DFT results

CeTl<sub>3</sub>F<sub>6</sub> (Fm-3m), at 1 GPa
functional: SevenNet-l3i5 (machine-learned potential)
atomic volume: 23 A^3/atom

Cd2PI (R3m), +3% uniaxial strain along [1-100]
functional: GGA-PBEsol
atomic volume: 31 A^3/atom

LiInRbKCl<sub>6</sub> (F-43m)
functional: GGA-PBEsol
atomic volume: 25 A^3/atom

ordered HgS<sub>0.5</sub>Te<sub>0.25</sub>Se<sub>0.25</sub> (P-4m2), +2.4% (110) biaxial strain
functional: Stillinger-Weber (force field)
atomic volume: 28 A^3/atom

SnGeSiN4 (Pm), -1% biaxial strain in the (001) plane
functional: GGA-PBE
atomic volume: 13 A^3/atom

FeTeSe (Pmn2<sub>1</sub>)
functional: GGA-PBE
atomic volume: 19 A^3/atom

CaCu5-type Pt<sub>5</sub>Nd, +1% uniaxial strain parallel to [0001]
functional: GGA-PBE
atomic volume: 19 A^3/atom
observed: unstrained Pt5Nd (P6/mmm): volume 18.12 Å³/atom (diffraction)

zincblende gallium nitride (F-43m), at 4 GPa
functional: PBE+D3(BJ)
atomic volume: 12 A^3/atom
observed: GaN (P63mc) at ambient pressure: volume 11.52 Å³/atom (diffraction)

Be2C (Fm-3m), -0.75% uniaxial strain along [111]
functional: r2SCAN meta-GGA
atomic volume: 7 A^3/atom
observed: unstrained Be2C (Fm-3m): volume 6.77 Å³/atom (diffraction)

antifluorite magnesium silicide
functional: DFT-LDA
atomic volume: 21 A^3/atom
observed: volume 21.22 Å³/atom (diffraction)

K2S3 (Cmc21), -3% biaxial strain in the (001) plane
functional: WC
atomic volume: 25 A^3/atom
observed: unstrained K2S3 (Cmc21): volume 27.08 Å³/atom (diffraction)

Ga<sub>2</sub>InYN<sub>4</sub> (Pmmm), at 15 GPa
functional: GGA-PBEsol
atomic volume: 11 A^3/atom

ordered Mg<sub>0.5</sub>Zn<sub>0.5</sub>S<sub>0.5</sub>Se<sub>0.5</sub> (P3m1), +2% (0001) biaxial strain
functional: MACE-MPA-0 (machine-learned potential)
atomic volume: 24 A^3/atom

MoW<sub>2</sub>NbSe<sub>8</sub> (Imm2)
functional: PBE+D3(BJ)
atomic volume: 20 A^3/atom

CuFeSe2 (P-42m), +1.5% biaxial strain in the (001) plane
functional: GGA-PBEsol
atomic volume: 19 A^3/atom
observed: unstrained CuFeSe2 (P-42c): volume 21.12 Å³/atom (diffraction)

TiTa<sub>3</sub>Si<sub>8</sub> (C222)
functional: GGA-PBEsol
atomic volume: 14 A^3/atom